DFT results

C40 NbSi2 (P6222) by LAK (remark: not checked against measurements) -> A_FS (sum of spin-up and spin-down) 15.1 Å⁻², average Fermi velocity 5.07 ×10⁵ m/s, density of states at the Fermi level 0.321 states/(eV atom)
gas-phase reaction TiCl3(OEt) → TiCl3(OH) + C2H4 by ωB97M(2)//PBE0-D3(BJ) (remark: not checked against measurements) -> Δ‡H at 298 K (one step) 223.0 kJ/mol
rock-salt MgO, (111) film clamped to the lattice of NbN, space group R-3m, pseudocubic axes a ≤ b ≤ c, single domain at 0 K and fixed strain by r²SCAN+rVV10 with PBEsol's Born charges and ε∞ (remark: not checked against measurements; r2SCAN+rVV10 misses the rise in permittivity seen in real (Be,Mg)O films) -> min. principal dielectric constant (static) 12.4, intermediate principal static dielectric constant 13.0, max. principal static k-value 13.0
CH4/amorphous InGaZnO4 adsorption system with a bare substrate, coverage 0.86 per nm², intact by HSE06-D3//r²SCAN+rVV10 (remark: not checked against measurements; one small patch, and a learned potential made the glass) -> ΔE_ads (negative means binding) -0.38 eV
NTa2 (P-31m), solute W atoms, rich limits set by the pure elements or spontaneous vacancies, ignoring other compounds by optB86b-vdW on r²SCAN geometries (remark: not checked against measurements; a lower, disordered structure isn't counted; this route is in doubt) -> Ta-rich equilibrium activation enthalpy of interstitial diffusion, with its most stable site as the zero of energy 8.37 eV, N-rich equilibrium activation enthalpy of interstitial diffusion, with its most stable site as the zero of energy 9.91 eV
OH-functionalized 4H-SiC(0001) with one group on each top-layer Si atom, (dimethylamino)trimethylsilane adsorbed, 0.98 nm² cell, gas at 10 Pa by transition-state theory on ωB97M-V//r²SCAN+rVV10 (remark: not checked against measurements; on the hexagonally stacked one of this polytype's two terraces) -> log10 θ_eq of the intact molecule at 250 °C, neglecting reactions -7.9
a vacancy of S beside a vacancy of S across the layer in free-standing monolayer GeS (puckered) by HSE06 (remark: such sites, shapes and spins missed their lab check) -> net magnetic moment from spin at q = +2 0.0 μ_B, net magnetic moment from spin at q = +1 1 μ_B, net magnetic moment from spin at q = 0 0.0 μ_B, net magnetic moment from spin at q = -1 1 μ_B, net magnetic moment from spin at q = -2 0.0 μ_B
amorphous Si3N4, surface groups: 4.3 NH2/nm² + 4.3 NH/nm², HfCl4 adsorbed on a full inhibitor layer of 1,2-ethanedithiol (bound by ethanedithiol + NH2* → C2H5S2* + NH3; 3.4 per nm²), 1.16 nm² cell by transition-state theory on HSE06-D3(BJ)//r²SCAN+rVV10 (remark: not checked against measurements; one patch of a glass that a learned potential made; the reference layer relaxed to a lower form; the slab has a lower form; with estimated vibrations) -> Arrhenius parameter E_a of molecular desorption at 250 °C 1.24 eV, base-10 logarithm of the rate constant for desorption of the intact molecule in s⁻¹ at 150 °C 2.6, base-10 logarithm of the rate constant for desorption of the intact molecule in s⁻¹ at 250 °C 5.4, base-10 logarithm of the rate constant for desorption of the intact molecule in s⁻¹ at 350 °C 7.4
CdSe (P63mc), I_2 stacking fault on (0001) by PBEsol on r²SCAN geometries -> fault-induced potential step ΔV (electron potential energy), crossing towards the cation face -0.044 eV
gas-phase ion-pair formation e⁻ + GeHMe3 → GeHMe2⁺ + CH3⁻ + e⁻ by ωB97M-V//ωB97X-D3(BJ) (remark: not checked against measurements) -> reaction threshold energy from thermochemistry at 0 K 10.03 eV
aqueous conversion of [Ga(H2PO4)(OH)(H2O)4]⁺ (octahedral, singlet, ligand bound by 1 phosphoryl O, protonated at phosphoryl O ×2) to [Ga(HPO4)(H2O)4]⁺ (octahedral, singlet, ligand bound by 2 phosphoryl O, protonated at phosphoryl O), balanced by liquid water; ligand, in any protonation state: phosphate by r²SCAN-D4/SMD//B3LYP-D4 with no outer waters (remark: not checked against measurements) -> ΔG° at 25 °C 23.9 kJ/mol
decomposition of adsorbed Ti(NH)Br2 to adsorbed TiBr2 and adsorbed NH on N/Ti-terminated TiN(100) by harmonic transition-state theory on optB88-vdW//rev-vdW-DF2 (remark: the same calculation in rev-vdW-DF2 missed its lab check on barriers; the saddle has no imaginary mode on a rigid slab; the barrier may be too low, as DFT didn't follow the whole path) -> base-10 logarithm of the forward reaction rate constant in s⁻¹ at 200 °C -15.3, base-10 logarithm of the forward reaction rate constant in s⁻¹ at 300 °C -10.5, base-10 logarithm of the forward reaction rate constant in s⁻¹ at 400 °C -7.1, log10 of the reverse rate coefficient in s⁻¹ per surface site at 300 °C, for unit coverages of the reacting species 5.9
tetragonal PbTiO3 (P4mm), Ru on Pb's site by r²SCAN with HSE06 band edges (remark: such peaks were too low in GaN) -> PL peak position for radiative electron capture by the +1 charge state 0.78 eV
initially bare Ru(0001), after adsorbing 4.0 F per nm², reaction F(g) → F(surface), 0.76 nm² cell by r²SCAN+rVV10 (remark: this method missed its lab check) -> ΔE_r averaged over coverage from 0 to this value -4.21 eV
Al/1T-HfS2 monolayer with one upper-face S monovacancy (one Al atom, no substrate), where it lands from above by r²SCAN+rVV10 -> Bader effective charge of Al, positive for electron loss 0.71 e, site-projected moment of Al (Hirshfeld scheme) 0.47 μ_B, M_tot 1 μ_B, nearest-neighbour Al–S distance 2.41 angstrom, nearest-neighbour Al–Hf distance 3.03 angstrom
gas-phase dissociation Ni(OMe)2⁺ → Ni(OMe)⁺ + OCH3 by ωB97M-V//ωB97X-D3(BJ) (remark: not checked against measurements; a ground state's spin is unsure) -> reaction energy for dissociation at 0 K 2.26 eV
clean (110)-oriented NiAl surface, Ga atom (bonded to 3 Cl, and to Ni of the surface) of intact adsorbed GaCl3, coverage 1.08 per nm² by r²SCAN ΔSCF on r²SCAN+rVV10 geometries (remark: its lab check passed, but had no case like this; its calibration, in a metal, may not carry over; at best metastable, as a reacted form is lower) -> Ga 2p3/2 binding energy (referenced to the Fermi level, calibrated to one measured line) 1117.15 eV
gas-phase dissociative ionization e⁻ + GeMeCl2 → GeCl2 + CH3⁺ + 2 e⁻ by ωB97M-V//ωB97X-D3(BJ) (remark: not checked against measurements) -> reaction threshold energy from thermochemistry at 0 K 10.95 eV
gas-phase dissociative ionization e⁻ + MoCp2 → MoCp⁺ + Cp + 2 e⁻ by r²SCAN-D4//ωB97X-D3(BJ) (remark: not checked against measurements) -> reaction threshold energy from thermochemistry at 0 K 11.06 eV
second transition state in the aqueous cleavage of the Ti-N bond of Ti(OH)3-NHTi(OH)3 (a cluster model of the oxidised surface of a nitride of Ti) by HF with H3O⁺, 3 further explicit waters, etchant at 1 mol/L, its parts already together, a path on which the metal first binds the new group; at this point: Ti-N breaks by B3LYP-D4/C-PCM -> Ti–N distance to the leaving group 3.024 angstrom, absolute value of the imaginary frequency 67 cm^-1
GaN (0001) growth surface, 2×2, with N adatoms and H surface coverage, reaction GaCl3(g) + H* → GaCl2* + HCl(g) (exchange with a surface group; the molecule's Cl atom bonds to the surface group's H atom, and the rest of the molecule stays on the surface) at a surface N adatom, 1.05 nm² cell by RPBE//r²SCAN+rVV10 (remark: not checked against measurements; the saddle may be that of another motion) -> forward reaction barrier from the adsorbed state 2.82 eV, energy of the transition state above the separated reactants 1.06 eV, E_a,rev (from adsorbed products) 0.01 eV, ΔE‡_overall, largest rise from any state to a subsequent one, desorption step included 2.82 eV
pristine α-Al2O3(0001), Cl atom (bonded to Al of the surface; Cl-surface Al 2.12 Å) of reacted SiH2Cl2 (split into SiH2 (on O) and 2 × Cl (on Al)), coverage 0.73 per nm² by r²SCAN ΔSCF on r²SCAN+rVV10 geometries (remark: not checked against measurements; other products may be lower) -> Cl 2p3/2 core-level shift with respect to Si-bound Cl in gaseous SiH2Cl2 -3.05 eV, Cl 2p3/2 CLS in the initial-state approximation, relative to Cl bonded to Si in isolated SiH2Cl2 molecules -2.05 eV, electronic relaxation part of the chlorine 2p3/2 XPS shift, referenced to Cl attached to Si in SiH2Cl2 vapour -1.00 eV
fluorinated rutile SnO2(110), with 9.3 F per nm², reaction Sn* + 4 F* + 3 Hacac(g) → Sn vacancy + SnF(acac)3(g) + 3 HF(g) at a top Sn atom (originally bonded to 5 O and 1 F), 1.29 nm² cell by RPBE//r²SCAN+rVV10 (remark: r2SCAN+rVV10 missed its lab check on which materials etch; sensitive to the slab's thickness) -> energy change of the overall reaction per etched atom 3.53 eV
reactant complex of the gas-phase reaction Si(CH3)2(N(CH3)2)2 + cyclo[OSiH2OSiH2] → Si(CH3)2(N(CH3)2)(OSiH2OSiH2N(CH3)2), singlet; second reactant: a molecular model of a siloxane ring of two Si; surface modeled: silica by ωB97M-V//ωB97X-D3(BJ) (remark: not checked against measurements) -> H_rel (298 K, separated reactants as zero) -57.6 kJ/mol
B20 CoSi(001)/O/B20 CoSi(001) junction with 7.8 O atoms/nm², listed from the bottom up, close-packed rows parallel by r²SCAN + Landauer transport (remark: this method missed its lab check on sharp joins of pure metals; an idealized interface; sensitive to the cell, as the crystal has few channels; a lower structure may exist) -> spin-up areal resistance 93.1 fΩ m², AR_↓ 795 fΩ m²
WHCp adsorbed on W(110) by rev-vdW-DF2 -> net atoms-in-molecules (AIM) charge of the adsorbate -0.23 e, change in work function due to adsorption of one adsorbate per 1.14 nm² -0.78 eV, highest adsorbate normal-mode frequency (harmonic approximation) 3156 cm^-1
substitutional Br on the Se site in freestanding 2H-MoSe2 monolayer by HSE06 (remark: such sites, shapes and spins missed their lab check) -> net magnetic moment from spin at q = -1 2 μ_B, nearest-neighbour Br–Mo distance in charge state -1 2.69 angstrom, Bader partial charge on the Br atom, cell charge -1 -0.49 e
amorphous SiO2 film surface with an areal OH density of 4.1/nm², reaction [C4H12NSi]* + Mo(C6H6)2 → [C4H12NSi]Mo(C6H6)* + C6H6 at a full inhibitor layer of bis(dimethylamino)dimethylsilane (bound by SiMe2(NMe2)2 + H* → SiC4H12N* + C2H7N; 2.1 per nm²), 1.45 nm² cell, gas at 10 Pa by transition-state theory on optB88-vdW//r²SCAN+rVV10 (remark: not checked against measurements; a structure isn't fully relaxed; from a constrained structure, not a true saddle; one patch of a glass that a learned potential made; the slab has a lower form; with estimated vibrations) -> log₁₀ of the net reaction rate per surface site (s⁻¹) at 150 °C, side reactions ignored -18.3, log₁₀ of the net reaction rate per surface site (s⁻¹) at 250 °C, side reactions ignored -14.2, log₁₀ of the net reaction rate per surface site (s⁻¹) at 350 °C, side reactions ignored -11.4
Y–O bond cleavage in YF2(H2O)-OY(OH)2(H2O) (a cluster model of Y2O3) by HCl in aqueous solution, 3 further explicit waters, etchant at 1 mol/L, its parts already together, a path on which the metal first binds the new group by ωB97M-V/SMD//B3LYP-D4 (remark: this method missed its lab check; rough, as its top isn't a saddle; the metal has fewer neighbors than in many solids, so may react far more easily than its film; the metal may hold too few waters; ωB97M-V's barriers on metals are below measured ones; forms with a further bridge, which can be much lower, were left out) -> in vacuo electronic energy contribution to the free energy of activation at 25 °C 43.0 kJ/mol, ΔΔG‡_solv (continuum model, 25 °C) -8.0 kJ/mol, ZPE contribution to ΔG‡ at 25 °C 7.1 kJ/mol, finite-temperature enthalpy correction to the Gibbs free energy barrier (without ZPVE) at 25 °C -4.7 kJ/mol, entropy correction (-TΔS) to the Gibbs activation energy at 25 °C 9.4 kJ/mol
PbSr (Cmcm), axes c < a < b by r2SCAN -> unit-cell parameter a 5.110 angstrom, unit-cell edge length b 12.249 angstrom, c 4.670 angstrom [experimental value: a = 5.018, b = 12.23, c = 4.648 Å (diffraction, on the paper's own axes)]
aqueous cleavage of the Si-O bond of Si(OH)2(O⁻)-OSiH3 (a cluster model of SiO2 in an alkali) by HF with H3O⁺, 3 further explicit waters, etchant at 1 mol/L, its parts already together, associative path by ωB97M-V/SMD//B3LYP-D4 (remark: this method missed its lab check) -> relative Gibbs energy of the pre-reactive complex (25 °C, separated reactants as zero) -74.8 kJ/mol, G_rel of the 1st TS (forming Si–F bond, 25 °C, zero at separated reactants) -42.6 kJ/mol, ΔG of the first intermediate (adduct) vs. separated reactants at 25 °C -61.8 kJ/mol, G(TS2) − G(separated reactants) for H transfer at 25 °C -58.8 kJ/mol, ΔG of the second intermediate vs. separated reactants (adduct, 25 °C) -59.8 kJ/mol, ΔG of the product complex vs. separated reactants (25 °C) -91.8 kJ/mol
the gas-phase dissociative electron attachment e⁻ + NbCl → Nb + Cl⁻ by PBE0-D3(BJ)//ωB97X-D3(BJ) (remark: not checked against measurements) -> reaction threshold energy from thermochemistry at 0 K 0.94 eV